[DFT (r2SCAN)] Sr4Sn4As3P (space group No. 8): electronic density of states near the Fermi level (within about 0.4 eV) = 0.436 states/eV per atom, maximum phonon frequency at Γ (simulation cell) = 275.8 cm-1
[BEEF-vdW] Ni2AuPb (space group No. 225): bulk modulus B0 = 104 GPa
[DFT (r2SCAN)] NaInHfF6 (space group No. 149) (remark: doubtful): harmonic mean of the directional hole effective masses = 1.883 m0
[PET-MAD-S 1.6 (machine-learned potential)] Co2SbAsO2 (space group P21): G_Hill = 82.94 GPa, Young's modulus (Voigt–Reuss–Hill average) = 207.5 GPa, ν (Hill average) = 0.251, longitudinal wave velocity of the polycrystalline aggregate = 5.700 km s⁻¹, polycrystalline shear wave velocity = 3.288 km s⁻¹, Debye temperature derived from elastic moduli = 468.3 K
[DFT (r2SCAN)] WZ InP, (10-10) in-plane biaxial strain of -1.5%: c-axis lattice parameter = 6.741 Å, mass per unit volume = 4.794 g/cm3, average nearest-neighbor distance = 2.538 Å, minimum first-shell coordination distance d_min of In = 2.538 Å, longest In bond length in the first coordination shell = 2.549 Å, strain along the (10-10) plane normal = 1.110 % [observed: InP (P63mc): a = 4.142, c = 6.801 Å (nanostructure, X-ray diffraction); unstrained InP (zincblende, F-43m): density = 4.78 g/cm³]
[r²SCAN+SOC] LaPd2PtAuAg (space group No. 8): volume per atom = 18.9 A^3/atom
[hybrid DFT (HSE06)] Rh2NiSb (space group No. 139) (remark: without LO-TO splitting): highest optical phonon frequency at Γ = 223 cm-1
[DFT (r2SCAN)] ScTaN2O (space group Pmc21): calculated band-gap energy = 1.76 eV
[DFT (r2SCAN)] Hf3Al2B4 (space group No. 155), under uniaxial strain of +0.8% in the [1-100] direction: mean transverse strain ε_trans = -0.208 %
[mBEEF] Ba2ScRuO6 (space group No. 225) (remark: not the ground state): largest atomic spin magnetic moment = 2.002 μ_B [observed: ordered moment = 2.04 μB (for Ru, 3 K, neutron powder diffraction)]
[hybrid DFT (HSE06)] TaPt2Se4Te2 (space group No. 12): calculated band-gap energy = 0.00 eV
[DFT-PBEsol] Ca3GeO (space group No. 74), (001) in-plane biaxial strain of +1.5%: volume per atom = 20.9 A^3/atom [observed: unstrained Ca3GeO (Pm-3m): volume = 21.14 Å³/atom (diffraction)]
[DFT (r2SCAN)] Pd4Se (space group No. 114): calculated band-gap energy = 0.00 eV [observed: band gap = 0 eV (a metal, no gap)]
[HSE06+D3(BJ)] PtTe2 (space group No. 164): electronic density of states near the Fermi level (within about 0.2 eV) = 0.315 states/eV per atom
[rVV10] Cu2CrS4 (space group No. 121): G_Hill = 19.51 GPa, Young's modulus (Voigt–Reuss–Hill average) = 49.22 GPa, C11 = 109.3 GPa, C12 = 19.87 GPa, C13 = 15.22 GPa
[BEEF-vdW] Li2HfP2 (space group No. 164) (remark: doubtful: the pseudopotential, basis or grid may have caused an error; without LO-TO splitting): highest optical phonon frequency at Γ = 371 cm-1